Simulation summary

We ran HSE06 on VMoO5 (P4/n) (-2.4% biaxial strain in the (001) plane) and found that its largest spin moment on one atom is 1.002 μB. Experimentally, unstrained VMoO5 (P4/n) has an ordered moment of 0.41 μB (for V, 2 K, neutron powder diffraction).

We ran GFN1-xTB (tight binding) on Sn3Ge3Si2 (Pmm2) (+2% uniaxial strain along [010], other dimensions held) and found that its energy relative to the unstrained cell is 3.686 meV/atom and its uniaxial stress, positive in tension is 2.170 GPa.

We ran r²SCAN on Al$_{3}$PSb$_{2}$ (I$\bar{4}$m2) and found that its lowest optical phonon at the zone centre (negative if imaginary) is 66.54 cm⁻¹.

When Ho2CoGa10 (I4/mmm) is calculated with PBE, the volume is 18.8 Å³/atom.

When Hg$_{2}$Te$_{3}$Zn (Imm2) (+2% axial strain in the [010] direction) is calculated with CHGNet 0.3.0 (machine-learned potential) (remark: doubtful: it relaxed to a cell whose proportions differ from the given one's by over 8%), the energy relative to the unstrained cell is 0.062 meV/atom and the uniaxial stress, positive in tension is 0.029 GPa.

We ran PBE+D3(BJ) on Sc$_{2}$SeTe (P3m1) (-1.5% axial strain in the [1$\bar{1}$00] direction) and found that its density of states within about 0.4 eV of the Fermi level is 0.592 states/eV per atom, its energy relative to the unstrained cell is 1.346 meV/atom and its uniaxial stress, positive in tension is -1.173 GPa.

When GeSn (Fmmm) (+4.5% isotropic strain within the (001) plane) is calculated with LAK, the density of states within about 0.2 eV of the Fermi level is 0.441 states/eV per atom, the mean Fermi velocity is 8.225 10⁵ m/s, the energy relative to the unstrained cell is 31.43 meV/atom and the mean in-plane stress, positive in tension is 4.044 GPa.

We ran PBEsol on Al$_{2}$NP (R3m) and found that its elastic constant C44 is 48.32 GPa.

We ran GFN1-xTB (tight binding) on titanium dioxide (anatase) (-0.5% axial strain in the [110] direction) and found that its volume is 10.2 Å³/atom. Measurements on unstrained TiO2 (I41/amd) find a volume of 11.37 Å³/atom (298 K, diffraction).

We ran PBE on Ru (Fm-3m) and found that its volume is 13.8 Å³/atom. As measured, Ru (P63/mmc) has a volume of 13.57 Å³/atom (diffraction).

We ran PBE on KS$_{2}$Y (R$\bar{3}$m) and found that its density is 3.047 g/cm³, its mean distance to the nearest neighbour is 2.880 Å, its lattice constant a is 4.053 Å, its lattice constant c is 22.08 Å and its mean distance from the Y site to its 6 nearest neighbours is 2.771 Å. When KS2Y (R-3m) is measured, a = 4.022, c = 21.884 Å (293 K, diffraction).

When Al$_{2}$C$_{4}$Ta$_{3}$Ti$_{3}$ (P3m1) is calculated with PBEsol (remark: doubtful: it includes the strain energy of another functional's geometry), the formation energy is -0.76 eV/atom.

When AlN$_{4}$Sc$_{3}$ (P2/c) is calculated with r²SCAN (remark: doubtful: it includes the strain energy of another functional's geometry), the energy relative to the I4/mmm order is -24.77 meV/atom.

We ran HSE06+D3(BJ)-ATM on Cd$_{2}$MgS$_{5}$Zn$_{2}$ (R3m) (P = 2 GPa) and found that its calculated band gap is 2.69 eV.

We ran LDA on 4H-silicon carbide (P6$_{3}$mc) (initial space group P63mc) (remark: doubtful: it includes the strain energy of another functional's geometry) and found that its energy relative to the P3m1 structure is -0.91 meV/atom.

When Bi2O2Te (I4/mmm) is calculated with PET-OMAD-S (machine-learned potential), the elastic constant C44 is 27.22 GPa.

When GeN$_{2}$OSi (Cc) (+1.5% isotropic strain within the (010) plane) is calculated with HSE06@PBE, the calculated band gap is 5.15 eV.

When Tl2Cd2Cl3I3 (P-4m2) is calculated with PET-OMat-S (machine-learned potential), the volume is 38.7 Å³/atom.

We ran PBE on GeNi$_{4}$Pt$_{4}$Si$_{7}$ (Pm) (-1.2% isotropic strain within the (001) plane) and found that its volume is 13.8 Å³/atom.

When cubic germanium telluride (P = 2 GPa) is calculated with PBE0 (remark: doubtful: the step to a band edge, which was taken from another method's bands, may not hold here), the calculated smallest direct gap is 0.768 eV.

When Sn3Si5 (R3m) is calculated with LDA (remark: doubtful), the density of states within about 0.2 eV of the Fermi level is 0.023 states/eV per atom.

We ran rev-vdW-DF2 on Al$_{4}$Mg$_{3}$ (C2/m) (+1% isotropic strain within the (001) plane) and found that its calculated band gap is 0.00 eV.

We ran HSE06@PBE on an atomically thin sheet of molybdenum ditelluride and found that its calculated smallest direct gap is 1.652 eV.

When CsCaI2Br (Pmmm) (-1% biaxial strain in the (001) plane) is calculated with RPBE, the calculated smallest direct gap is 3.936 eV.